Calculated properties

rhombohedral In₄P₃As [No. 160] by PET-OMAD-S (machine-learned potential) => mean atomic volume 26.1 Å³ per atom
WVSi4 [I41/amd] by DFT (r2SCAN) => mean atomic volume 13.0 Å³ per atom
TiMoRu3Co3 [Pm] by SevenNet-l3i5 (machine-learned potential) => mean atomic volume 13.0 Å³ per atom
rhombohedral CdGeTi₂O₆ [No. 146] by DFT-PBE => mean atomic volume 12.5 Å³ per atom
CuIn3As2Se2 [P-4m2], -3% uniaxial strain along [110] by DFT-PBEsol => mean atomic volume 25.9 Å³ per atom
cubic Mn₃Ga [No. 223], +0.5% [111] uniaxial strain by DFT (r2SCAN) (remark: doubtful) => mean atomic volume 15.4 Å³ per atom
perovskite calcium manganese oxide [No. 62] by CHGNet 0.3.0 (machine-learned potential) (remark: not the ground state) => mean atomic volume 10.9 Å³ per atom
copper monobromide-V, at a pressure of 6 GPa by DFT-PBE => mean atomic volume 19.3 Å³ per atom; vs measured: CuBr (F-43m) at ambient pressure: volume 23.09 Å³/atom (diffraction)